DFT results

IrRh3 (space group I4/mmm)
functional: optB88-vdW
volume: 14.2 Å^3/atom

CaPbHf2O6 (space group Imm2)
functional: SevenNet-l3i5 (machine-learned potential)
volume: 13.6 Å^3/atom

ScBiO4 (space group Cmmm)
functional: LDA
volume: 12.5 Å^3/atom

CsScS2 (space group R3m)
functional: vdW-DF3-opt1
volume: 25.0 Å^3/atom

Cd4Hg3S6Se (space group R3m), at 1 gigapascals
functional: HISS+SOC
volume: 25.2 Å^3/atom

Zr2OS (space group P63/mmc)
functional: PBEsol
volume: 14.2 Å^3/atom

Sn3Si3Ge2 (space group Cm)
functional: HSE06
volume: 26.0 Å^3/atom

NbRhGe (space group F-43m), +1.5% uniaxial strain along [110]
functional: PBEsol
volume: 17.2 Å^3/atom

BeHg3S2Se2 (space group Fmm2), biaxially strained by -2% in the (001) plane
functional: r2SCANh
volume: 23.5 Å^3/atom

Au2InAlSe4 (space group I-4)
functional: PET-MAD-S 1.6 (machine-learned potential)
volume: 25.7 Å^3/atom

InGa3Sb4 (space group Pm)
functional: HSE06
volume: 30.4 Å^3/atom

PbCdSn2Se4 (space group P2/m)
functional: MACE-MPA-0 (machine-learned potential)
volume: 27.3 Å^3/atom

Tl2Ga2S3Te (space group P3m1), at 1 gigapascals
functional: HSE06+D3(BJ)
volume: 24.8 Å^3/atom

LuCuGe (space group P63/mmc)
functional: PET-OMAD-S (machine-learned potential)
volume: 17.5 Å^3/atom

MgCdIn4O8 (space group F-43m)
functional: LDA
volume: 13.2 Å^3/atom

Pb3ZnSTe2Se (space group Pm)
functional: r²SCAN
volume: 31.4 Å^3/atom

CaCuIn2 (space group Cmcm), at 2 gigapascals
functional: PBEsol
volume: 20.9 Å^3/atom
expt.: CaCuIn2 (Cmcm) at ambient pressure: volume = 22.09 Å³/atom (diffraction)

boron nitride (space group F-43m), ε_[111] = +2.4%, uniaxial
functional: LDA
volume: 5.9 Å^3/atom
expt.: unstrained BN (F-43m): volume = 5.91 Å³/atom (diffraction)

HfSnSe4 (space group P-1)
functional: HSE06+D3(BJ)
volume: 24.5 Å^3/atom

Bi2S2BrI (space group Pmm2)
functional: LDA
remark: doubtful: it relaxed to a cell whose proportions differ from the given one's by over 8%
volume: 31.0 Å^3/atom

BaSr2In3Sn3H3 (space group R3)
functional: PBE0+SOC
volume: 25.4 Å^3/atom

SnZrI6 (space group R-3)
functional: HSE06
volume: 41.7 Å^3/atom

Na2LiSb (space group F-43m)
functional: PBEsol
volume: 22.8 Å^3/atom

palmierite-type Ba3Nb2O8 (space group R-3m), biaxially strained by -2% in the (10-10) plane
functional: LDA
volume: 16.1 Å^3/atom
expt.: unstrained Ba3Nb2O8 (R-3m): volume = 17.29 Å³/atom (diffraction)

MgPb2Se3 (space group P-3m1), biaxially strained by +2.4% in the (0001) plane
functional: r²SCAN
volume: 27.1 Å^3/atom

SrMgZnGa2 (space group I-4m2), biaxially strained by +0.75% in the (110) plane
functional: r²SCAN
volume: 22.1 Å^3/atom

Sn2GeSi5 (space group Cmm2)
functional: SCAN+rVV10
volume: 23.4 Å^3/atom

Ca3SeC3 (space group P-6m2)
functional: HSE06
volume: 19.0 Å^3/atom

CuC2N2Se2 (space group P-1)
functional: HSE06+D3(BJ)
volume: 18.1 Å^3/atom

ZnHOF (space group R3m), started as Cm
functional: SOGGA11
volume: 11.9 Å^3/atom
expt.: ZnHOF (Pnma): volume = 9.38 Å³/atom (diffraction)

YRuO3 (space group Pnma)
functional: r²SCAN
volume: 11.4 Å^3/atom

Hf3ZrN4 (space group Cmmm)
functional: LDA
volume: 11.2 Å^3/atom